Task: estimate the rVV10 result for ordered Nb0.4Ta0.6C in C2/m (remark: doubtful: it includes the strain energy of another functional's geometry).
Answer: formation energy -0.6 eV per atom

Task: estimate the GFN1-xTB (tight binding) result for Al8P5As3 in Pm.
Answer: volume 21 Å³ per atom

Task: estimate the rigid-ion Morse (force field) result for forsterite (Mg2SiO4) in Pnma (+1.5% uniaxial strain along [100], other dimensions held).
Answer: energy relative to the unstrained cell 1.248 meV/atom and uniaxial stress, positive in tension 2.445 GPa

Q: What does r2SCAN give for BiSbO2Te2 in Cmmm (at 4.5 GPa)?
A: The volume is 23 Å³ per atom.

Q: What does revPBE give for ordered Ta0.5Nb0.5N in P-6m2 (at 6 GPa)?
A: The calculated band gap is 0.0 eV.

Q: What does vdW-DF2 give for Sn3N4 in I-43d?
A: The calculated smallest direct gap is 0.476 eV.
Experiment gives Sn3N4 (γ, spinel, Fd-3m) a band gap of 1.55 eV.

Q: What does r2SCAN give for 4H-SiC in P63mc (started as P63mc)?
A: The energy relative to the P3m1 structure is -0.12 meV/atom.

Task: estimate the vdW-DF-C09 result for Ti3HfCN3 in Amm2 (+1.5% biaxial strain in the (100) plane).
Answer: volume 10 Å³ per atom

Q: What does MACE-MPA-0 (machine-learned potential) give for rhombohedral Sb in R-3m (remark: doubtful: it relaxed to a cell whose proportions differ from the given one's by over 8%)?
A: The volume is 32 Å³ per atom.
Measurements on it find a volume of 30.20 Å³/atom (diffraction).

Q: What does GFN1-xTB (tight binding) give for ZrGeSi4N8 in R3m?
A: The volume is 10 Å³ per atom.

Task: estimate the PBE result for Al5In2P7 in R3m (on the lattice of In2Ga5P7).
Answer: hole mass (harmonic mean over directions) 0.350 m_e

Q: What does r2SCAN+D3(BJ) give for W2Mo2S3Se5 in Cm (+1% biaxial strain in the (100) plane)?
A: The volume is 20 Å³ per atom.

Q: What does PET-OMat-S (machine-learned potential) give for Hg2SSe in P3m1 (-2.4% biaxial strain in the (0001) plane)?
A: The energy relative to the unstrained cell is 8.404 meV/atom and the mean in-plane stress, positive in tension is -1.936 GPa.

Q: What does r2SCAN give for ordered Ga0.5Al0.5As0.5Sb0.5 in R3m (remark: doubtful)?
A: The electron effective mass is 0.22 electron masses.

Task: estimate the r2SCAN result for AlRhAgPt in Pmmm.
Answer: formation energy -0.4 eV per atom

Q: What does LDA give for ordered In0.6Ga0.4Sb in R3m (remark: doubtful)?
A: The density of states within about 0.2 eV of the Fermi level is 0.027 states/eV per atom.

Task: estimate the LDA result for gamma-indium monoselenide.
Answer: volume 28 Å³ per atom

Q: What does PBE give for TiMo in Cmmm (+0.5% uniaxial strain along [010])?
A: The volume is 16 Å³ per atom.

Q: What does rev-vdW-DF2 give for AsAl3B2N6 in P3m1 (at 6 GPa)?
A: The lattice constant a is 2.890 Å, the lattice constant c is 15.25 Å, the density is 3.938 g/cm³, the mean distance to the nearest neighbour is 1.724 Å, the shortest distance from B to its first shell of neighbours is 1.508 Å and the longest distance from B to its first shell of neighbours is 1.723 Å.

Task: estimate the PET-OMAD-S (machine-learned potential) result for α-sodium alanate.
Answer: volume 11 Å³ per atom
Measurements on NaAlH4 (I41/a) find a volume of 11.92 Å³/atom (diffraction).

Q: What does PBE+D3(BJ) give for Ga4AsP3 in P-43m?
A: The formation energy is -0.4 eV per atom.

Task: estimate the PBEsol result for LiFeN in P63mc (-0.75% uniaxial strain along [0001]).
Answer: energy relative to the unstrained cell 0.239 meV/atom and uniaxial stress, positive in tension -0.718 GPa

Task: estimate the PBE result for Al4PAsSb2 in P3m1.
Answer: hole mass (harmonic mean over directions) 0.253 m_e

Task: estimate the PBEsol result for stannite-type CFTSe.
Answer: lattice constant a 5.671 Å, lattice constant c 11.09 Å, density 5.752 g/cm³, mean distance to the nearest neighbour 2.403 Å, shortest distance from Sn to its first shell of neighbours 2.639 Å and longest distance from Sn to its first shell of neighbours 2.639 Å
Measurements on it find a = 5.705 Å and a density of 5.63 g/cm³ (tetragonal, calculated from X-ray cell).